DFT results

K3La2SmTe6 (C2/m, no. 12) by r2SCAN+rVV10 shifted to the HSE06 gap → long-wavelength refractive index 2.46, ε_∞ 6.06, refractive index n (λ = 589 nm) 2.76, double refraction at long wavelengths 0.164, birefringence at 589 nm 0.283, E_onset (direct absorption, α = 1/μm) 2.73 eV
C10H10O6 (C2/c, no. 15) by r2SCAN+rVV10 shifted to the HSE06 gap → long-wavelength refractive index 1.78, ε_∞ 3.17, refractive index n (λ = 589 nm) 1.85, double refraction at long wavelengths 0.424, birefringence at 589 nm 0.520, Abbe's number 11
C20H26N4O6 (P-1, no. 2) by r2SCAN+rVV10 shifted to the HSE06 gap → long-wavelength refractive index 1.68, ε_∞ 2.83, refractive index n (λ = 589 nm) 1.71, double refraction at long wavelengths 0.297, birefringence at 589 nm 0.324, Abbe's number 35
C21H21OP (R3, no. 146) by r2SCAN+rVV10 shifted to the HSE06 gap → long-wavelength refractive index 1.76, ε_∞ 3.10, refractive index n (λ = 589 nm) 1.80, double refraction at long wavelengths 0.019, birefringence at 589 nm 0.019, Abbe's number 25
K2SrVB5O12 (P21, no. 4) by r2SCAN shifted to the HSE06 gap → long-wavelength refractive index 1.64, ε_∞ 2.68, refractive index n (λ = 589 nm) 1.66, double refraction at long wavelengths 0.067, birefringence at 589 nm 0.072, Abbe's number 47
magnesium thioaluminate (Fd-3m, no. 227) by r2SCAN shifted to the HSE06 gap → long-wavelength refractive index 2.28, ε_∞ 5.19, refractive index n (λ = 589 nm) 2.35, Abbe's number 25, E_onset (direct absorption, α = 1/μm) 4.35 eV, calculated absorption onset relative to the band gap 0.86 eV
K4AuHCl2 (P2/m) by r2SCAN+rVV10 shifted to the HSE06 gap → long-wavelength refractive index 1.73, ε_∞ 3.00, refractive index n (λ = 589 nm) 1.79, double refraction at long wavelengths 0.038, birefringence at 589 nm 0.060, Abbe's number 15
Cs3Tl3PbCl8 (R-3m, no. 166) by r2SCAN+rVV10 shifted to the HSE06 gap → long-wavelength refractive index 1.78, ε_∞ 3.17, refractive index n (λ = 589 nm) 1.82, double refraction at long wavelengths 0.010, birefringence at 589 nm 0.012, Abbe's number 26
Ni(SeO3)2 (P21/c, no. 14) by r2SCAN+U shifted to the HSE06 gap → long-wavelength refractive index 2.40, ε_∞ 5.77, refractive index n (λ = 589 nm) 2.70, double refraction at long wavelengths 0.179, birefringence at 589 nm 0.266, E_onset (direct absorption, α = 1/μm) 2.58 eV
CsCdBr3 (P63/mmc) by r2SCAN+rVV10 shifted to the HSE06 gap → long-wavelength refractive index 1.86, ε_∞ 3.46, refractive index n (λ = 589 nm) 1.90, double refraction at long wavelengths 0.007, birefringence at 589 nm 0.005, Abbe's number 28 [lab value: refractive index = 1.76 (hexagonal, at 1000 nm)]
Ba3Sc2Sb4 (C2/m, no. 12) by r2SCAN+rVV10 shifted to the HSE06 gap → long-wavelength refractive index 3.32, ε_∞ 11.0, refractive index n (λ = 589 nm) 3.39, double refraction at long wavelengths 0.502, birefringence at 589 nm 0.948, E_onset (direct absorption, α = 1/μm) 0.66 eV
Cs2Pb2TeS2 (C2/m, no. 12) by r2SCAN shifted to the HSE06 gap+SOC → long-wavelength refractive index 2.59, ε_∞ 6.68, double refraction at long wavelengths 0.857, birefringence at 589 nm 0.120, E_onset (direct absorption, α = 1/μm) 1.39 eV, calculated absorption onset relative to the band gap 0.21 eV
CaCuF4 (I41/a) by r2SCAN shifted to the HSE06 gap → long-wavelength refractive index 1.48, ε_∞ 2.19, refractive index n (λ = 589 nm) 1.49, double refraction at long wavelengths 0.044, birefringence at 589 nm 0.047, Abbe's number 76
BiRhF6 (R-3) by r2SCAN shifted to the HSE06 gap → long-wavelength refractive index 1.75, ε_∞ 3.06, refractive index n (λ = 589 nm) 1.78, double refraction at long wavelengths 0.035, birefringence at 589 nm 0.040, Abbe's number 29
Ca2(Cl2)(SO4)2 (C2/m, no. 12) by r2SCAN shifted to the HSE06 gap → long-wavelength refractive index 1.60, ε_∞ 2.56, refractive index n (λ = 589 nm) 1.62, double refraction at long wavelengths 0.122, birefringence at 589 nm 0.129, Abbe's number 62
NiP2O7 (P21, no. 4) by r2SCAN+U shifted to the HSE06 gap → long-wavelength refractive index 2.35, ε_∞ 5.52, refractive index n (λ = 589 nm) 3.16, double refraction at long wavelengths 0.395, birefringence at 589 nm 1.115, E_onset (direct absorption, α = 1/μm) 2.07 eV
Tm4(Te4O10)(SO4)4 (P-1, no. 2) by r2SCAN shifted to the HSE06 gap → long-wavelength refractive index 1.77, ε_∞ 3.15, refractive index n (λ = 589 nm) 1.80, double refraction at long wavelengths 0.091, birefringence at 589 nm 0.102, Abbe's number 41
CsHg2InCl4 (P1, no. 1) by r2SCAN+rVV10 shifted to the HSE06 gap → long-wavelength refractive index 1.98, ε_∞ 3.91, refractive index n (λ = 589 nm) 2.07, double refraction at long wavelengths 0.144, birefringence at 589 nm 0.220, Abbe's number 12
V4O7F5 (P1, no. 1) by r2SCAN+U shifted to the HSE06 gap → long-wavelength refractive index 2.13, ε_∞ 4.52, refractive index n (λ = 589 nm) 2.30, double refraction at long wavelengths 0.304, birefringence at 589 nm 0.488, E_onset (direct absorption, α = 1/μm) 2.71 eV
Sr2(PO4)I (P21/c, no. 14) by r2SCAN shifted to the HSE06 gap → long-wavelength refractive index 1.75, ε_∞ 3.07, refractive index n (λ = 589 nm) 1.78, double refraction at long wavelengths 0.024, birefringence at 589 nm 0.028, Abbe's number 38
Tl2US2Br4 (C2/m, no. 12) by r2SCAN+rVV10 shifted to the HSE06 gap → long-wavelength refractive index 2.26, ε_∞ 5.13, refractive index n (λ = 589 nm) 2.42, double refraction at long wavelengths 0.212, birefringence at 589 nm 0.240, E_onset (direct absorption, α = 1/μm) 2.72 eV
Rb3Pm2HoTe6 (C2/m) by r2SCAN+rVV10 shifted to the HSE06 gap → long-wavelength refractive index 2.48, ε_∞ 6.14, refractive index n (λ = 589 nm) 2.79, double refraction at long wavelengths 0.164, birefringence at 589 nm 0.304, E_onset (direct absorption, α = 1/μm) 2.75 eV
α-silicon nitride (P31c, no. 159) by r2SCAN shifted to the HSE06 gap → long-wavelength refractive index 1.96, ε_∞ 3.83, refractive index n (λ = 589 nm) 1.98, double refraction at long wavelengths 0.011, birefringence at 589 nm 0.011, Abbe's number 55 [lab value: refractive index = 2.1 (α, single crystal); Si3N4 (P63/m): electronic permittivity = 4]
Zn2GaCr3Se8 (R-3m, no. 166) by r2SCAN shifted to the HSE06 gap → long-wavelength refractive index 3.06, ε_∞ 9.35, refractive index n (λ = 589 nm) 3.93, double refraction at long wavelengths 0.017, birefringence at 589 nm 0.126, E_onset (direct absorption, α = 1/μm) 1.42 eV
ThMo6S8 (R-3) by r2SCAN shifted to the HSE06 gap → long-wavelength refractive index 3.89, ε_∞ 15.1, refractive index n (λ = 589 nm) 4.72, double refraction at long wavelengths 0.213, birefringence at 589 nm 0.534, E_onset (direct absorption, α = 1/μm) 1.58 eV
FrAuPo (Pmma, no. 51) by r2SCAN shifted to the HSE06 gap+SOC → long-wavelength refractive index 2.75, ε_∞ 7.55, refractive index n (λ = 589 nm) 3.50, double refraction at long wavelengths 0.804, birefringence at 589 nm 1.771, E_onset (direct absorption, α = 1/μm) 1.33 eV
Cs2AmTe3O12 (R-3m, no. 166) by r2SCAN shifted to the HSE06 gap → long-wavelength refractive index 1.87, ε_∞ 3.48, refractive index n (λ = 589 nm) 1.91, double refraction at long wavelengths 0.083, birefringence at 589 nm 0.105, Abbe's number 25
Cu4I2BrCl (I-42m) by r2SCAN shifted to the HSE06 gap → long-wavelength refractive index 2.19, ε_∞ 4.78, refractive index n (λ = 589 nm) 2.31, double refraction at long wavelengths 0.004, birefringence at 589 nm 0.003, E_onset (direct absorption, α = 1/μm) 2.36 eV
Bi3Mn2Sb3O14 (R-3m, no. 166) by r2SCAN+U shifted to the HSE06 gap → long-wavelength refractive index 2.19, ε_∞ 4.81, refractive index n (λ = 589 nm) 2.27, double refraction at long wavelengths 0.016, birefringence at 589 nm 0.027, Abbe's number 18
calcioaravaipaite (Ca2PbAlF9) by r2SCAN+rVV10 shifted to the HSE06 gap → long-wavelength refractive index 1.56, ε_∞ 2.43, refractive index n (λ = 589 nm) 1.57, double refraction at long wavelengths 0.018, birefringence at 589 nm 0.018, Abbe's number 65
Mn(BH4)2 (P-4n2) by r2SCAN shifted to the HSE06 gap → long-wavelength refractive index 1.70, ε_∞ 2.90, refractive index n (λ = 589 nm) 1.73, double refraction at long wavelengths 0.023, birefringence at 589 nm 0.025, Abbe's number 39
BaSrBiAt (R3m, no. 160) by r2SCAN shifted to the HSE06 gap+SOC → long-wavelength refractive index 2.76, ε_∞ 7.64, refractive index n (λ = 589 nm) 2.92, double refraction at long wavelengths 0.046, birefringence at 589 nm 0.437, E_onset (direct absorption, α = 1/μm) 1.12 eV